First-principles data

## TiCd2GeO6 (R3), on the lattice of Mg2TiGeO6
PBE results
wavenumber of the lowest-lying optical phonon at the Brillouin zone centre (negative if imaginary): 123.8 cm-1
average high-frequency dielectric constant: 5.086

## CrS2 (Fd-3m), -1.5% biaxial strain in the (001) plane
PBEsol results
calculated band gap Eg: 0.00 eV

## PbSi4C5 (R3m), -0.5% uniaxial strain along [0001]
PBE results
strain energy Es: 0.410 meV atom⁻¹
uniaxial normal stress (compression negative): -2.131 GPa

## InAlN2 (P3m1), at 15 GPa
PBEsol results
remark: doubtful
average high-frequency dielectric constant: 5.975
n∞ (orientational average): 2.444

## ordered Rb0.5K0.5MgF3 (P4/mmm), -2.4% biaxial strain in the (001) plane
PBEsol results
strain along the (001) plane normal: 1.664 %

## TaScO4 (P2_1)
PBEsol results
Debye characteristic temperature from elastic data: 549.6 K

## Mn2CaSrO5 (Pmmm)
PBEsol results
remark: doubtful
maximum spin magnetic moment on a single atom: 2.720 Bohr magnetons

## trigonal Ti2C (R-3m), -1.5% biaxial strain in the (10-10) plane, other dimensions held
PBEsol results
average nearest-neighbour interatomic distance: 2.084 angstrom
shortest Ti nearest-neighbour distance: 2.084 angstrom
maximum distance from Ti to its first-shell neighbors: 2.093 angstrom

## AlIrPt (P3m1)
PBEsol results
mean atomic volume: 14.2 Å³/atom

## Al3Ga2InN6 (P31m)
MACE-MPA-0 (machine-learned potential) results
elastic stiffness coefficient c44: 82.23 GPa
Poisson's ratio (Voigt–Reuss–Hill average): 0.257
empirical Vickers hardness estimate: 14.72 GPa
vL (polycrystal): 7.789 km s⁻¹
transverse sound velocity vt of the polycrystalline aggregate: 4.456 km s⁻¹
Debye characteristic temperature from elastic data: 647.2 K

## LuLaO3 (C2/m), +2% uniaxial strain along [100]
PBEsol results
strain energy Es: 1.733 meV atom⁻¹
uniaxial normal stress (compression negative): 2.011 GPa

## NbTaMgO6 (P-42_1m)
MACE-MPA-0 (machine-learned potential) results
remark: without LO-TO splitting
highest-frequency Γ mode without LO–TO splitting: 855 cm-1

## Ge2Ga2O5 (P-3m1)
HSE06@PBE results
calculated min. direct gap: 1.738 eV

## SnZnCu2S3Se (P1), +1.2% uniaxial strain along [010]
r2SCAN results
maximum distance from Zn to its first-shell neighbors: 2.451 angstrom
average strain perpendicular to the loading direction: -0.464 %

## AlGa2BN2As2 (P3m1)
MACE-MPA-0 (machine-learned potential) results
G_VRH: 35.76 GPa
isotropic Young's modulus in the Voigt–Reuss–Hill (VRH) scheme: 94.35 GPa
elastic stiffness coefficient c11: 128.8 GPa
elastic stiffness coefficient c12: 57.50 GPa
elastic stiffness coefficient c13: 63.30 GPa
elastic stiffness coefficient c33: 162.9 GPa

## GaAlNAs (P3m1), -1% biaxial strain in the (0001) plane
LAK results
calculated band gap Eg: 0.00 eV

## Ba2PbHf3O9 (P4/mmm)
HSE06@PBE results
calculated band gap Eg: 4.79 eV

## AlCu3 (P-3m1), at 2 GPa
LDA results
cell parameter a: 2.602 angstrom
c-axis length: 8.005 angstrom
density ρ: 7.697 g cm⁻³
average nearest-neighbour interatomic distance: 2.491 angstrom
mean Al-site bond distance (CN = 12): 2.565 angstrom

## BN (P-6m2)
non-SCC DFTB+LJ (tight binding) results
remark: doubtful: it includes the strain energy of another functional's geometry
E − E(P63/mmc): 5.53 meV atom⁻¹

## Tl3ClBr2 (P-6m2)
optB86b-vdW results
directional harmonic mean hole mass ⟨1/mh*⟩⁻¹: 0.349 m₀

## ordered PbS0.5Se0.25Te0.25 (Pmm2), at 1 GPa
rev-vdW-DF2 results
cell parameter a: 4.241 angstrom
b lattice parameter: 4.472 angstrom
c-axis length: 11.86 angstrom
density ρ: 8.116 g cm⁻³
average nearest-neighbour interatomic distance: 2.826 angstrom
shortest Te nearest-neighbour distance: 3.052 angstrom

## InSb (P6_3mc), on the lattice of GaSb
WC results
calculated band gap Eg: 0.63 eV
expt.: unstrained InSb (cubic, F-43m): band gap 0.18 eV (300 K)

## diamond-cubic Ge (Fd-3m)
r2SCAN results
mean atomic volume: 22.9 Å³/atom
expt.: volume 22.64 Å³/atom (298 K, diffraction)

## HfTaSi2 (Pmmn)
PET-OMAD-S (machine-learned potential) results
remark: without LO-TO splitting
highest-frequency Γ mode without LO–TO splitting: 375 cm-1